Simulation summary

tetragonal CdBeSe2 (space group I-42d, No. 122) was studied in DFT-HSE06, where its calculated VBM–CBM gap equals 2.8 eV. Within vdW-DF2, Ag2HgSnS4 (space group I-42m) is found to have a calculated VBM–CBM gap of 0.0 eV. Experimentally, Ag2HgSnS4 (orthorhombic) has a band gap of 1.45 eV (77 K). Within DFT-PBEsol, monoclinic CdIn2Se2Te2 (space group C2, No. 5) is found to have a calculated VBM–CBM gap of 0.7 eV. monoclinic SnTiO3 (space group P21/m, No. 11) (-2.4% (010) biaxial strain) was studied in DFT-HSE06, where its calculated VBM–CBM gap equals 3.0 eV. In the lab, unstrained SnTiO3 (R-3) shows a band gap of 1.82 eV (powder, diffuse reflectance). orthorhombic SrP (space group Immm, No. 71) was studied in DFT-HSE06, where its calculated VBM–CBM gap equals 0.8 eV. Within WC, tetragonal Ga2CO (space group I-42d, No. 122) (in the unit cell of Al2CO) is found to have a calculated VBM–CBM gap of 2.0 eV. Within DFT-HSE06, monoclinic Ba2SrIn2O6 (space group C2/m, No. 12) is found to have a calculated VBM–CBM gap of 3.1 eV. trigonal Al3AsSb2 (space group P3m1, No. 156) ((0001) in-plane biaxial strain of -2.4%, no out-of-plane cell relaxation) was studied in r2SCAN+D3(BJ), where its calculated VBM–CBM gap equals 1.0 eV. Within PBEsol+DMFT, tetragonal W3Mo (space group P4/mmm, No. 123) is found to have a calculated VBM–CBM gap of 0.0 eV. trigonal Hf2ZrSnSe8 (space group P3m1, No. 156) ([11-20], [0001] shear strain component = +1.2%) was studied in HSE06+D3(BJ), where its calculated VBM–CBM gap equals 1.0 eV. hexagonal PtSn (space group P63/mmc, No. 194) (in the unit cell of TiSn) was studied in WC, where its calculated VBM–CBM gap equals 0.0 eV. When unstrained PtSn (B8_1, P63/mmc) is measured, the band gap is 0 eV (a metal, no gap). Within DFT-HSE06, trigonal Na3HF2 (space group P-3m1, No. 164) is found to have a calculated VBM–CBM gap of 4.8 eV.